Measurements on unstrained TiO2 (anatase, I41/amd) find a band gap of 3.2 eV (bulk). We ran TASK on anatase TiO2 (+2% biaxial (100) strain at constant perpendicular cell length) and found that its computed energy band gap is 2.97 eV.
We ran PBEsol+D3(BJ) on NaRbBi2Se4 (space group C2) and found that its me* is 1.03 m_0.
When SiC (3-layer polytype, F-43m) is measured, the highest zone-centre phonon is 795 cm⁻¹ (Raman). When 4H-SiC is calculated with Tersoff (force field) (remark: without LO-TO splitting), the ω_max(Γ) is 974 cm-1.
When BaGaBO3F2 (space group P6_3/m) is calculated with r²SCAN, the E_form is -3.06 eV atom⁻¹.
We ran r²SCAN on PdSO4 (space group C2/c) (remark: doubtful: it relaxed to a cell whose proportions differ from the given one's by over 8%) and found that its E_form is -1.07 eV atom⁻¹.
We ran r2SCAN+SOC on Zn5SnSi (space group P4/mmm) and found that its average DOS within approximately ±0.2 eV of the Fermi level is 0.289 states/eV per atom.
We ran r2SCAN+rVV10 on MgZn3TeS2Se (space group Amm2) and found that its atomic volume is 23.0 Å^3/atom.
We ran PET-OMat-S (machine-learned potential) on Cd4HgSe5 (space group I-4m2) and found that its lowest optical phonon frequency at Γ (imaginary shown as negative) is 23.83 cm-1, its Tr(κL)/3 at 300 K is 2.217 W/(m K), its phonon thermal conductivity κph in the plane normal to c at 300 K is 2.525 W/(m K) and its average κL at 300 K (isotopically pure) is 2.236 W/(m K).
When HfPd2In (Fm-3m) is measured, a = 6.534 Å (polycrystal, powder X-ray diffraction). When L21 HfPd2In is calculated with r²SCAN, the lattice parameter a is 6.545 Å, the crystallographic density Dx is 11.99 g/cm^3 and the mean distance to the closest neighbouring atom is 2.834 Å.
When Mg5ZnTe6 (space group P-31m) (+2% strain along the [0001] axis, no transverse cell relaxation) is calculated with SG4 (remark: without LO-TO splitting), the ω_max(Γ) is 280 cm-1.
We ran GGA-PBEsol on LiCu2VSe4 (space group P-42m) and found that its bulk modulus B0 is 24 GPa.
When Sc3FeO (space group Pm-3m) (-1.5% biaxial strain in the (111) plane) is calculated with r²SCAN, the atomic volume is 16.1 Å^3/atom.
When Sc4NiPt3Sb4 (space group P-43m) is calculated with PET-OMAD-S (machine-learned potential), the shear modulus (VRH average) is 56.34 GPa, the VRH-averaged elastic modulus E is 145.2 GPa, the highest zone-center phonon frequency of the computed cell is 258.0 cm-1, the mixing energy relative to ScPtSb and ScNiSb in the F-43m structure is 5.873 meV atom⁻¹, the Poisson's ratio (Voigt–Reuss–Hill average) is 0.289 and the polycrystalline longitudinal elastic wave velocity vl is 4.615 km s⁻¹.
When LaZn3Si (space group Fmm2) is calculated with SOGGA, the average DOS within approximately ±0.4 eV of the Fermi level is 0.285 states/eV per atom.
When Y2Rh3Al (space group R-3m) is calculated with PET-OMat-S (machine-learned potential), the E_form is -0.91 eV atom⁻¹.
When FeSi (space group Pm-3m) (-1% (110) biaxial strain) is calculated with HSE, the lowest optical phonon frequency at Γ (imaginary shown as negative) is 310.7 cm-1.
We ran r2SCAN+D3(BJ) on InBr2Cl (space group P1) (remark: without LO-TO splitting) and found that its ω_max(Γ) is 258 cm-1.
When HfReB2 (space group Amm2) is calculated with PET-OMAD-S (machine-learned potential), the lowest optical phonon frequency at Γ (imaginary shown as negative) is 138.7 cm-1.
When Ba2Sr2Zn4Si3Ge (space group I4mm) is calculated with DFT-LDA, the E_form is -0.45 eV atom⁻¹.
We ran GGA-PBEsol on FrNiH (space group Cmcm) and found that its atomic volume is 22.8 Å^3/atom.
We ran optB86b-vdW on Al6P3AsSb2 (space group P3m1) (remark: doubtful: it includes the strain energy of another functional's geometry) and found that its E_form is -0.39 eV atom⁻¹.
We ran r²SCAN on ZrPtPd2 (space group P4/mmm) and found that its E_form is -0.95 eV atom⁻¹.
We ran PET-OMat-S (machine-learned potential) on RuPt2NiAl4 (space group Cmmm) and found that its shear modulus (VRH average) is 64.87 GPa, its VRH-averaged elastic modulus E is 173.9 GPa, its Poisson's ratio (Voigt–Reuss–Hill average) is 0.340, its polycrystalline longitudinal elastic wave velocity vl is 5.185 km s⁻¹, its polycrystalline shear wave velocity is 2.550 km s⁻¹ and its Debye temperature (elastic) is 356.4 K.
We ran AM05 on LuTiAl6 (space group P4/mmm) and found that its average DOS within approximately ±0.2 eV of the Fermi level is 0.357 states/eV per atom.
When MgRhCu2 (space group I4/mmm) is calculated with MACE-MPA-0 (machine-learned potential) (remark: doubtful: it relaxed to a cell whose proportions differ from the given one's by over 8%; without LO-TO splitting), the ω_max(Γ) is 294 cm-1.
We ran HSE on Ti4ZrCu (space group P4/mmm) and found that its average DOS within approximately ±0.2 eV of the Fermi level is 0.691 states/eV per atom.
When Sc2AsTe (space group P6_3/mmc) (-3% (0001) biaxial strain) is calculated with HSE, the average DOS within approximately ±0.2 eV of the Fermi level is 0.430 states/eV per atom, the elastic strain energy is 19.65 meV atom⁻¹ and the average in-plane stress (tensile positive) is -4.748 GPa.
We ran optB88-vdW on TaNiIr2 (space group I-4m2) and found that its average DOS within approximately ±0.2 eV of the Fermi level is 1.199 states/eV per atom and its Fermi velocity averaged over the Fermi surface is 2.061 10⁵ m/s.
We ran DD-PBE0 on RbCdYBr5Cl (space group P1) and found that its computed lowest direct band-gap energy E_dir is 6.162 eV.
When CuCdZnO3 (space group P-3m1) is calculated with r2SCAN+rVV10, the computed energy band gap is 0.00 eV.
We ran r²SCAN on FePt2Ni (space group P4/mmm) (uniaxially strained by -2.25% along [001]) and found that its magnetic moment is 1.29 Bohr magnetons per atom.
In experiments on unstrained Cu2O (Pn-3m), the band gap is 2.1 eV (298 K). We ran HSE on cuprite (Cu2O) (uniaxially strained by -3% along [110]) and found that its computed lowest direct band-gap energy E_dir is 2.008 eV.